| crystal | symmetry | system | method | remark | me* [mₑ] | expt. |
|---|---|---|---|---|---|---|
| HfPtSe4 | P2/m | - | mBJ | doubtful | 0.48 | - |
| MgCd3SSe3 | #160 | under +1.8% shear between [1-100] and [11-20] | PBEsol | - | 0.10 | - |
| BeMg3Hg3S7 | #160 | +1% isotropic strain within the (0001) plane | LDA | - | 0.12 | - |
| Sn2HfZrO6 | #123 | - | PBEsol | doubtful | 0.24 | - |
| GeBi4Te7 | P-3m1 | - | rev-vdW-DF2 | - | 0.11 | electron mass 0.27 m_e (conductivity mass, strongly degenerate n-type, reflectivity) |
| defect chalcopyrite CdAl2Te4 | #82 | -1.5% isotropic strain within the (001) plane | LDA | - | 0.29 | - |
| Hf2PtS5Se | - | free-standing 2D crystal | PBEsol | - | 1.35 | - |
| K2PdC2 | #164 | - | WC | - | 0.37 | - |
| LaBi2AlO6 | R3 | - | PBEsol | - | 0.83 | - |
| Pb2BiNbO6 | #38 | in the Ba2BiNbO6 lattice | PBEsol | - | 0.53 | - |
| ScCu2AlO4 | #12 | - | PBEsol | - | 0.66 | - |
| cubic AlLaO3 | Pm-3m | +3% uniaxial strain along [110] | r²SCAN+D3(BJ)-ATM+SOC | - | 0.54 | - |
| lithium niobite | #194 | - | PBE | - | 1.76 | - |
| Ga2Al2PAs3 | #115 | +1% biaxial (001) strain at constant perpendicular cell length | r²SCAN+D3(BJ)-ATM | - | 0.16 | - |
| LiBeBi | P4/nmm | - | PBEsol | - | 0.32 | - |
| MgZn2O3 | #8 | - | PBE | - | 0.22 | - |
| Ca2ScNbO6 | Pmm2 | - | PBE | doubtful | 1.04 | - |
| tribarium tungstate | #148 | - | rSCAN | - | 0.99 | - |
| cubic barium metatitanate | - | - | PBE | - | 0.61 | BaTiO3 (phase not stated): electron mass 10 m_e (smallest effective mass, slightly oxygen-deficient) |
| pyrite-type MgTe2 | Pa-3 | +3% biaxial strain in the (111) plane | PBE+D3 | doubtful | 0.50 | - |
| rubidium cadmium tribromide | #186 | - | PBEsol | - | 0.30 | - |
| Li3GaAs2Mo2O14 | P-1 | - | r2SCAN | doubtful | 2.92 | - |
| In4YSc3N8 | #156 | - | r2SCAN | - | 0.22 | - |
| ordered Si0.5Ge0.5 | #160 | - | PBEsol | - | 0.27 | - |
| cubic strontium titanium trioxide | - | - | PBE | - | 0.59 | electron mass 1.5 mₑ (a cyclotron mass, at a low temperature, by quantum oscillations, on electron-doped single crystals) |
| Ruddlesden-Popper Sr2MnO4 | - | under uniaxial strain of +2% in the [110] direction | PBEsol | doubtful | 0.38 | - |
| Y2CdS4 thiospinel | - | +1.5% isotropic strain within the (001) plane | LDA | - | 0.20 | - |
| Pb4SnS4Se | #160 | - | PBE | doubtful: the gap is so narrow that the bands may be inverted | 0.13 | - |
| W2MoS4Se2 | - | free-standing 2D crystal, biaxial in-plane strain ε = +4% | PBEsol | - | 0.32 | - |
| ordered Cd0.2Zn0.8S | #119 | - | PBE | - | 0.16 | - |
| InGa2N3 | #8 | -1% isotropic strain within the (100) plane | PBE | - | 0.08 | - |
| LaScNb2O8 | #5 | - | r2SCAN | - | 1.44 | - |